Calculated properties

VO in C2/m, monoclinic
functional: DFT (r2SCAN)
crystallographic density Dx: 5.46 g/cm³
atomization energy per atom: 5.99 eV per atom
N(EF): 0.684 per eV per atom
measured: VO (cubic, Fm-3m): cohesive energy = 6.1555 eV per atom (0 K); VO (rock-salt, Fm-3m): density = 5.758 g/cm³ (287 K)

CdP8Te in Pc, monoclinic
functional: r2SCAN+rVV10
crystallographic density Dx: 3.48 g/cm³
E_hull (compound itself excluded from the hull): 17 meV atom⁻¹
atomization energy per atom: 3.31 eV per atom

Al4RuTbGe2 in R-3m, rhombohedral
functional: DFT (r2SCAN)
formation energy per atom: -0.5 eV per atom

CoBa2As2 in C2/m, monoclinic
functional: r2SCAN+rVV10
crystallographic density Dx: 5.48 g/cm³
E_hull (compound itself excluded from the hull): 111 meV atom⁻¹
atomization energy per atom: 4.04 eV per atom

ordered ThSe0.5S1.5 in P21/m, monoclinic
functional: rev-vdW-DF2
crystallographic density Dx: 7.73 g/cm³
E_hull (compound itself excluded from the hull): 2 meV atom⁻¹

Ba3Co3O8 in P21/m
functional: r2SCAN+U
crystallographic density Dx: 6.06 g/cm³

AgCrO5S in C2/c, monoclinic
functional: r2SCAN+U
calculated min. direct gap: 1.56 eV

NiTlCl3 in P63/mmc, hexagonal
functional: r2SCAN+rVV10
net spin moment: 0.0 Bohr magnetons per atom

TcFe2ZnO6 in R3, rhombohedral
functional: DFT (r2SCAN)
crystallographic density Dx: 5.93 g/cm³
E_hull (compound itself excluded from the hull): 40 meV atom⁻¹
atomization energy per atom: 5.04 eV per atom

InYBa2Se5 in Cmc21, orthorhombic
functional: r2SCAN+rVV10
ΔE for loss of solid elemental Se: 1.42 eV per Se atom
relative mass loss Δm/m0 for the first Se removal step: 13.6 %

ilmenite-type CuVO3 in R-3
functional: r2SCAN+rVV10
net spin moment: 0.0 Bohr magnetons per atom

Be3P4O13 in P1
functional: GW (G0W0@r2SCAN)
calculated VBM–CBM gap: 9.9 eV

wurtzite ZnS
functional: DFT (r2SCAN)
V/N: 20 A^3/atom
measured: volume = 19.81 Å³/atom (diffraction)

CuCoMn2Sb2 in P-4m2, tetragonal
functional: DFT (r2SCAN)
maximum atomic magnetic moment μ_max: 3.89 μB
magnetisation μ0M: 0.90 T
spin polarization ratio at the Fermi energy (absolute value): 68 %
energy change from FM to the most stable non-FM ordering: 124 meV per magnetic atom

ScDyS3 in R32, rhombohedral
functional: hybrid DFT (HSE06)
remark: 4f levels left out
calculated VBM–CBM gap: 2.9 eV

Sn2Pd3Ba in P6mm, hexagonal
functional: DFT (r2SCAN)
formation energy per atom: -0.7 eV per atom